When Sc2LuAlO6 in R3, rhombohedral is calculated with DFT (PBE), the harmonic mean of the directional hole effective masses is 1.971 mₑ, the arithmetic mean of the Voigt and Reuss shear moduli is 81.29 GPa, the modulus of elasticity (Hill average) is 211.5 GPa, the stiffness matrix element C11 is 312.7 GPa and the stiffness matrix element C12 is 147.1 GPa. We ran PET-MAD-S 1.6 (machine-learned potential) on W7Re in P-4m2, tetragonal (remark: without LO-TO splitting) and found that its highest-frequency Γ mode without LO–TO splitting is 234 cm⁻¹. We ran DFT (PBE) on Zr3NbC4 in R-3m, rhombohedral and found that its a is 3.286 angstrom, its length of lattice vector c is 32.25 angstrom, its density is 6.849 g cm⁻³ and its average nearest-neighbour interatomic distance is 2.312 angstrom. When θ-TaN in P-6m2, hexagonal (ε_biax = +2.4% in the (0001) plane) is calculated with DFT (PBEsol), the a is 2.994 angstrom, the length of lattice vector c is 2.847 angstrom, the density is 14.65 g cm⁻³, the average nearest-neighbour interatomic distance is 2.239 angstrom, the minimum distance from Ta to its nearest neighbors is 2.239 angstrom and the longest Ta bond length in the first coordination shell is 2.239 angstrom. When unstrained TaN (B_h, P-6m2) is measured, a = 2.936, c = 2.885 Å. When unstrained TaN (phase not stated) is measured, the density is 13.8 g/cm³ (given as specific gravity). When InAl3N4 in P-6m2, hexagonal is calculated with DFT (PBE), the volume per atom is 11.6 Å3/atom. We ran SevenNet-0 (machine-learned potential) on MgGeO3 in Cm and found that its incompressibility is 93 GPa. In experiments on MgGeO3 (ilmenite, R-3), the bulk modulus is 187 GPa. When CoNi3B2 in Fmm2, orthorhombic (-2% uniaxial strain parallel to [001]) is calculated with DFT (PBEsol), the a is 4.210 angstrom, the unit-cell parameter b is 6.996 angstrom, the length of lattice vector c is 6.826 angstrom, the density is 8.479 g cm⁻³, the average nearest-neighbour interatomic distance is 2.090 angstrom and the minimum distance from Co to its nearest neighbors is 2.108 angstrom. We ran HSE06@PBE on SnSi3O8 in P2/m, monoclinic ([001] axis strained by +1.5%, remaining dimensions unchanged) and found that its calculated bandgap is 4.79 eV. We ran DFT (PBE) on In2O3 in P-3m1, trigonal (remark: doubtful) and found that its average ε∞ is 5.848 and its long-wavelength index of refraction (isotropic average) is 2.418. Experimentally, In2O3 (Ia-3) has an electronic permittivity of 3.95. Experimentally, In2O3 (cubic, Ia-3) has a refractive index of 2.093 (at 589 nm). We ran DFT (PBEsol) on SnHf3Ge4 in P-43m, cubic and found that its density is 6.961 g cm⁻³, its average nearest-neighbour interatomic distance is 2.629 angstrom, its a is 6.085 angstrom and its average of the 4 shortest interatomic distances from the Hf site is 2.624 angstrom. We ran RPBE on Li2TaNbO6 in R-3 (at 8 GPa) and found that its me* is 0.66 mₑ. When Ti2HfCN2 in P3m1, trigonal (ε_biax = -1.5% in the (11-20) plane) is calculated with DFT (PBEsol), the average DOS within approximately ±0.2 eV of the Fermi level is 0.341 states/eV per atom, the strain energy per atom is 9.096 meV per atom and the mean in-plane stress σ∥ (positive = tensile) is -9.434 GPa. When Ti2CN in P4/mmm, tetragonal is calculated with DFT (PBE), the E_form is -1.34 eV per atom. We ran DFT (PBEsol) on a nanosheet of VGe2As (biaxial in-plane strain ε = +0.5%) (remark: doubtful) and found that its work function φ is 4.44 eV. When Hf3TaSi8 in C222, orthorhombic is calculated with PET-OMat-S (machine-learned potential), the frequency of the lowest Γ-point optical mode (negative values denote imaginary frequencies) is 115.5 cm⁻¹. We ran LDA+SOC on SnSSe in P63mc (on the lattice of WSSe) and found that its N(EF) is 0.547 states/eV per atom.